chalcopyrite MgSiN2 (I-42d), at 7.5 GPa by DFT (PBE) => a-axis lattice constant 4.582 Å, unit-cell edge length c 7.900 Å, density ρ 3.220 g cm⁻³, average nearest-neighbor distance ⟨d_NN⟩ 1.828 Å, minimum first-shell distance around Si 1.745 Å, maximum distance from Si to its first-shell neighbors 1.745 Å [measured: MgSiN2 (Pna21) at ambient pressure: density 3.12 g/cm³ (X-ray density, X-ray powder diffraction)]
Ca1 Cu1 P1 (P63/mmc, hexagonal), -0.75% biaxial strain in the (0001) plane by r2SCAN meta-GGA => a-axis lattice constant 3.984 Å, unit-cell edge length c 7.948 Å, density ρ 4.092 g cm⁻³, average nearest-neighbor distance ⟨d_NN⟩ 2.546 Å, minimum first-shell distance around Cu 2.300 Å, maximum distance from Cu to its first-shell neighbors 2.300 Å [measured: unstrained Ca1 Cu1 P1 (P63/mmc): a = 4.06, c = 7.811 Å (powder XRD)]
La2 O6 Ti1 Y1 (P4/mmm, tetragonal), at 8 GPa by DFT (PBE) => a-axis lattice constant 4.123 Å, unit-cell edge length c 8.009 Å, density ρ 6.228 g cm⁻³, average nearest-neighbor distance ⟨d_NN⟩ 2.148 Å, average Y-site bond length (6 nearest neighbors) 2.090 Å
Bi4 Cd1 Ga4 Pt1 (C222, orthorhombic), at 4.5 GPa by DFT (PBEsol) (remark: doubtful: the k-mesh, or the interpolation on it, may be too coarse) => a-axis lattice constant 6.441 Å, unit-cell edge length c 6.203 Å
Mo1 Se2 Te2 Ti1 (Pm, monoclinic), at 1.5 GPa by PBE+D3(BJ) => a-axis lattice constant 5.945 Å, b 3.429 Å, unit-cell edge length c 12.93 Å, density ρ 7.095 g cm⁻³, average nearest-neighbor distance ⟨d_NN⟩ 2.590 Å, minimum first-shell distance around Te 2.718 Å
Co1 Fe9 Pd1 Pt1 (Pm, monoclinic), +0.8% uniaxial strain along [001] by DFT (PBEsol) => a-axis lattice constant 5.001 Å, b 4.006 Å, unit-cell edge length c 7.201 Å, density ρ 9.946 g cm⁻³, average nearest-neighbor distance ⟨d_NN⟩ 2.458 Å, minimum first-shell distance around Pd 2.469 Å
ordered In0.5Ga0.5Sb (P3m1, trigonal) by DFT (PBE) => a-axis lattice constant 4.533 Å, unit-cell edge length c 7.477 Å, density ρ 5.341 g cm⁻³, average nearest-neighbor distance ⟨d_NN⟩ 2.745 Å
Mo1 Si4 Ti1 (Amm2, orthorhombic), +2% biaxial strain in the (001) plane by DFT (PBE) => a-axis lattice constant 3.635 Å, b 3.555 Å, unit-cell edge length c 13.39 Å, density ρ 4.917 g cm⁻³, average nearest-neighbor distance ⟨d_NN⟩ 2.531 Å, minimum first-shell distance around Mo 2.627 Å
C4 Ta3 W1 (R-3m, rhombohedral) by DFT (PBEsol) => a-axis lattice constant 3.123 Å, unit-cell edge length c 30.55 Å, density ρ 14.96 g cm⁻³, average nearest-neighbor distance ⟨d_NN⟩ 2.200 Å, minimum first-shell distance around C 2.185 Å, maximum distance from C to its first-shell neighbors 2.219 Å
Al7 As4 Sb3 (R3m, rhombohedral), -3% biaxial strain in the (0001) plane by DFT (PBE) => a-axis lattice constant 4.079 Å, unit-cell edge length c 73.34 Å, density ρ 4.024 g cm⁻³, average nearest-neighbor distance ⟨d_NN⟩ 2.515 Å, minimum first-shell distance around Al 2.478 Å, maximum distance from Al to its first-shell neighbors 2.680 Å
NbN (Fm-3m), at 2.5 GPa by DFT (PBE) => a-axis lattice constant 4.411 Å, density ρ 8.275 g cm⁻³, average nearest-neighbor distance ⟨d_NN⟩ 2.205 Å, minimum first-shell distance around N 2.205 Å, maximum distance from N to its first-shell neighbors 2.205 Å, ΔV/V_0 -0.797 % [measured: NbN (NaCl type (B1), Fm-3m) at ambient pressure: a = 4.41 Å; NbN (fcc, Fm-3m) at ambient pressure: density 8.4 g/cm³ (298 K)]
LiTi2VF11 (C2/m) by PBE+U => a-axis lattice constant 8.683 Å, b 6.501 Å, unit-cell edge length c 7.535 Å, angle between the a and c axes of the conventional cell 116.5 degrees
CuAu-ordered Ga0.5Al0.5As, +2% biaxial strain in the (001) plane by DFT (PBE) => a-axis lattice constant 4.144 Å, unit-cell edge length c 5.627 Å, density ρ 4.237 g cm⁻³, average nearest-neighbor distance ⟨d_NN⟩ 2.501 Å, minimum first-shell distance around Ga 2.511 Å, maximum distance from Ga to its first-shell neighbors 2.511 Å
Co4 Fe1 Ni3 (P3m1, trigonal) by DFT (PBEsol) => a-axis lattice constant 2.452 Å, unit-cell edge length c 16.05 Å, density ρ 9.292 g cm⁻³, average nearest-neighbor distance ⟨d_NN⟩ 2.435 Å, minimum first-shell distance around Ni 2.434 Å, maximum distance from Ni to its first-shell neighbors 2.474 Å
1T-NiTe2 by rev-vdW-DF2 => a-axis lattice constant 3.864 Å, unit-cell edge length c 5.244 Å, density ρ 7.686 g cm⁻³, average nearest-neighbor distance ⟨d_NN⟩ 2.592 Å [measured: a = 3.86, c = 5.28 Å (C6), density 7.65 g/cm³ (CdI2 type, powder, pycnometric density, pycnometry)]
Cu1 Ga1 I4 (I-4, tetragonal) by DFT (PBEsol) => a-axis lattice constant 6.125 Å, unit-cell edge length c 11.34 Å, density ρ 5.003 g cm⁻³, average nearest-neighbor distance ⟨d_NN⟩ 2.573 Å, minimum first-shell distance around Cu 2.571 Å, maximum distance from Cu to its first-shell neighbors 2.571 Å [measured: a = 6.123, c = 11.497 Å (diffraction)]